{"compound": "hexagonal Al₅Cr", "space_group": "P6₃22", "method": "DFT (r2SCAN)", "density of states N(E) averaged over approximately EF ± 0.4 eV [states/eV per atom]": 0.275, "Voigt–Reuss–Hill shear modulus [GPa]": 98.14, "Hill-averaged Young's modulus [GPa]": 233.8, "elastic constant C11 [GPa]": 241.2, "elastic constant C12 [GPa]": 71.03, "elastic constant C13 [GPa]": 56.54}
{"compound": "hexagonal GaInBP₃", "space_group": "P6₃mc", "method": "GAM", "remark": "doubtful: the gap is so narrow that the bands may be inverted", "conduction-band effective mass [m_0]": 0.25}
{"compound": "NbW", "space_group": "Fd-3m", "method": "PET-OMAD-S (machine-learned potential)", "remark": "without LO-TO splitting", "highest Γ-point phonon frequency [cm-1]": 241}
{"compound": "rhombohedral MgNaP", "space_group": "R3̄m", "method": "r2SCAN+rVV10", "remark": "doubtful: it includes the strain energy of another functional's geometry", "ΔHf [eV per atom]": -0.75}
{"compound": "monoclinic TaAsO", "space_group": "P2₁/c", "method": "DFT (LDA)", "density of states N(E) averaged over approximately EF ± 0.4 eV [states/eV per atom]": 0.424}
{"compound": "rhombohedral ordered In₀.₂₅Ga₀.₇₅P₀.₅As₀.₅", "space_group": "R3m", "system": "+2.25% shear strain between [0001] and [1-100]", "method": "WC", "strain energy [meV/atom]": 1.287, "shear stress component [GPa]": 0.793}
{"compound": "trigonal Ag₂Cu₃Pt", "space_group": "P3̄m1", "system": "on the lattice of NiCu3Ag2", "method": "DFT (PBEsol)", "lowest optical-branch frequency at the BZ center (negative for an imaginary mode) [cm-1]": 48.98}
{"compound": "double perovskite TaScBa₂O₆", "method": "DFT (LDA)", "mean atomic volume [Å3/atom]": 13.4}
{"compound": "tetragonal Mg₂SrSb₂", "space_group": "I4/mmm", "method": "DFT (PBEsol)", "highest Γ-point phonon frequency of the simulation cell [cm-1]": 309.5}
{"compound": "trigonal SiP", "space_group": "P3̄m1", "system": "+1% biaxial strain in the (0001) plane", "method": "revM06", "calculated E_gap [eV]": 2.13, "expt.": "unstrained SiP (Cmc21): band gap 1.71 eV"}
{"compound": "tetragonal SnMnNa₂S₄", "space_group": "I4̄", "system": "+1% biaxial strain in the (001) plane", "method": "DFT (r2SCAN)", "highest Γ-point phonon frequency of the simulation cell [cm-1]": 356.4, "maximum atom-resolved spin moment [μ_B]": 4.331, "strain energy [meV/atom]": 0.290, "half-trace of the in-plane stress tensor (compression negative) [GPa]": 0.193}
{"compound": "orthorhombic In₂Ba", "space_group": "Imma", "system": "+1.5% biaxial strain in the (001) plane", "method": "MACE-MPA-0 (machine-learned potential)", "mean atomic volume [Å3/atom]": 33.5}
{"compound": "orthorhombic ordered MgInI₀.₅Br₁.₅Cl", "space_group": "Fmmm", "method": "DFT (PBEsol)", "bulk elastic modulus [GPa]": 31}
{"compound": "trigonal ScLiSTe", "space_group": "P3m1", "system": "on the lattice of LiLuSTe", "method": "HISS", "calculated Eg (direct) [eV]": 2.844}
{"compound": "cubic Fe₄TiMg", "space_group": "F4̄3m", "method": "SCAN", "remark": "doubtful", "density of states N(E) averaged over approximately EF ± 0.2 eV [states/eV per atom]": 1.041, "spin polarisation in the vicinity of the Fermi level [%]": -64.77, "maximum atom-resolved spin moment [μ_B]": 2.398}
{"compound": "tetragonal ordered Mg₀.₂₅Zn₀.₇₅Te", "space_group": "P4̄m2", "method": "HSEsol", "calculated Eg (direct) [eV]": 2.205, "expt.": "Mg0.25Zn0.75Te (alloy, F-43m): band gap 2.4 eV (UV-vis-NIR transmittance)"}
{"compound": "hexagonal HfB₂", "method": "DFT (r2SCAN)", "density [g cm⁻³]": 11.21, "mean nearest-neighbour distance [Å]": 2.044, "unit-cell parameter a [Å]": 3.136, "length of lattice vector c [Å]": 3.481, "average distance d_avg from Hf to the 12 nearest atoms [Å]": 2.511, "expt.": "density 11.19 g/cm³, a = 3.14, c = 3.48 Å (powder)"}
{"compound": "hexagonal VZr₃C₂N₂", "space_group": "P6̄m2", "method": "PET-OMAD-S (machine-learned potential)", "mean atomic volume [Å3/atom]": 11.1}
{"compound": "cubic Cs₂RbP", "space_group": "Fm3̄m", "method": "vdW-DF3-opt1", "calculated Eg (direct) [eV]": 1.227}
{"compound": "tetragonal Al₄Au₃Ag", "space_group": "I4mm", "method": "DFT (r2SCAN)", "density of states N(E) averaged over approximately EF ± 0.4 eV [states/eV per atom]": 0.259, "highest Γ-point phonon frequency of the simulation cell [cm-1]": 326.6}
{"compound": "tetragonal ordered Cd₀.₅Zn₀.₅Te", "space_group": "P4̄m2", "method": "hybrid DFT (HSE06)", "remark": "doubtful: it includes the strain energy of another functional's geometry", "energy per atom referenced to the R3m structure [meV/atom]": -7.74}
{"compound": "orthorhombic ZnBeS₂", "space_group": "Pmc2₁", "method": "SG4", "hole eff. mass (directional harmonic avg.) [m_0]": 0.577, "Voigt–Reuss–Hill shear modulus [GPa]": 45.01, "Hill-averaged Young's modulus [GPa]": 115.3, "energy per atom referenced to the I4̄2d structure [meV/atom]": 12.08, "ν (Hill average)": 0.281}
{"compound": "rhombohedral ordered Ga₀.₅Al₀.₅N", "space_group": "R3m", "system": "+1% biaxial strain in the (0001) plane", "method": "DFT (PBEsol)", "strain energy [meV/atom]": 3.026, "half-trace of the in-plane stress tensor (compression negative) [GPa]": 4.508}
{"compound": "trigonal MoTiS₃Se", "space_group": "P3m1", "system": "+0.75% uniaxial strain along [11-20]", "method": "r2SCAN+D3(BJ)", "remark": "without LO-TO splitting", "highest Γ-point phonon frequency [cm-1]": 426}